Calculated properties

Measurements on unstrained GeO2 (P42/mnm) find a volume of 9.22 Å³/atom (diffraction). With PBE+D3(BJ), we obtain for α-cristobalite GeO2 in P4_12_12 (+1.6% biaxial strain in the (110) plane) a volume of 15 Å³ per atom.
Calculations on NbLaLi4N4 in P2/m with HSE03 yield a calculated band gap of 1.6 eV.
Calculations on Mg5PbS3Se3 in Cm (at 8 GPa) with SevenNet-0 (machine-learned potential) yield a volume of 22 Å³ per atom.
Calculations on CdIn2F4 in I4/mmm (on the lattice of In2FeF4) with DFT (r2SCAN) yield a mean distance to the nearest neighbour of 2.258 Å and a mean distance from the Cd site to its 6 nearest neighbours of 2.153 Å.
Calculations on MoNb2O6 in P4_2/mnm (-2.25% uniaxial strain along [001]) with DFT (PBEsol) yield a density of states within about 0.4 eV of the Fermi level of 0.385 states/eV per atom, an energy relative to the unstrained cell of 6.010 meV/atom and a uniaxial stress, positive in tension of -7.418 GPa.
Calculations on W4S5Te3 in Pm (at 3 GPa) with PBE+D3(BJ) yield a hole mass (harmonic mean over directions) of 1.111 m_e.
Calculations on ordered Cd0.5Zn0.5S0.5Se0.5 in P3m1 (-0.8% uniaxial strain along [0001]) with DFT (PBEsol) yield a volume of 23 Å³ per atom.
With DFT (PBEsol), we obtain for ordered HgSe0.5S0.5 in P-4m2 a volume of 27 Å³ per atom.
Calculations on CdSiN2 in R3m with PET-OMAD-S (machine-learned potential) (remark: without LO-TO splitting) yield a top optical phonon of 1065 cm⁻¹.
With DFT (PBEsol), we obtain for ordered RuGe0.5Si0.5 in P4/mmm (+2% biaxial strain in the (110) plane) a density of states within about 0.2 eV of the Fermi level of 0.173 states/eV per atom, a mean Fermi velocity of 7.480 10⁵ m/s, an energy relative to the unstrained cell of 11.10 meV/atom and a mean in-plane stress, positive in tension of 6.586 GPa.
With DFT (r2SCAN), we obtain for ordered Ge0.25Si0.75 in R-3m a lowest optical phonon at the zone centre (negative if imaginary) of 58.23 cm⁻¹.
Calculations on In2Ga2SeTe3 in Fmm2 (+4.5% uniaxial strain along [010]) with LAK yield an energy relative to the unstrained cell of 4.889 meV/atom and a uniaxial stress, positive in tension of 1.016 GPa.
Calculations on IrCo3 in P-6m2 with DFT (PBEsol) yield a net moment of 1.2 μB per atom.
With PET-OMat-S (machine-learned potential), we obtain for ordered Al0.5In0.5 in P4/mmm (remark: doubtful: it relaxed to a cell whose proportions differ from the given one's by over 8%) an elastic constant C44 of 2.23 GPa, a Poisson's ratio (Hill average) of 0.451, a longitudinal speed of sound in a polycrystal of 3.186 km/s, a transverse speed of sound in a polycrystal of 0.949 km/s and an elastic Debye temperature of 114.8 K.
Calculations on Co8EuP5 in Pmmn with PBE+U yield an energy of formation of -0.7 eV per atom.
With DFT (r2SCAN), we obtain for TiWAl6 in C2/m (-1.5% uniaxial strain along [010]) a longest distance from Ti to its first shell of neighbours of 2.859 Å and a mean transverse strain of 0.412 %.
Calculations on HfSnO4 in Imma with DFT (PBE) (remark: doubtful: it includes the strain energy of another functional's geometry) yield an energy of formation of -2.2 eV per atom.
With DFT (r2SCAN), we obtain for Zn2MgTe3 in Cm (+3% uniaxial strain along [100], other dimensions held) a calculated band gap of 1.7 eV.
Calculations on matlockite-type BaFCl in P4/nmm with DFT (r2SCAN) yield a calculated smallest direct gap of 5.955 eV.
Calculations on Sb in Pm-3m with r2SCAN+D4 (remark: doubtful) yield a density of states within about 0.4 eV of the Fermi level of 0.452 states/eV per atom.
Calculations on ordered InTe0.25Se0.5S0.25 in P3m1 with PBE+D3(BJ) yield an elastic constant C33 of 34.60 GPa, an elastic constant C44 of 10.30 GPa and a Poisson's ratio (Hill average) of 0.269.
With PBE+D3(BJ), we obtain for Janus SnSSe in P3m1 an elastic constant C33 of 30.47 GPa and an elastic constant C44 of 10.86 GPa.
Experimentally, NbScO4 (monoclinic wolframite-type, P2/c) at ambient pressure has a band gap of 4.8 eV (powder, UV-vis diffuse reflectance). With GW (G0W0 from PBE), we obtain for NbScO4 in P-4m2 (at 4 GPa) a calculated smallest direct gap of 3.157 eV.
With DFT (PBEsol), we obtain for Pd5CuP2As2 in Fmm2 (+2.4% biaxial strain in the (010) plane) a longest distance from Cu to its first shell of neighbours of 3.085 Å and a strain normal to the (010) plane of -3.585 %.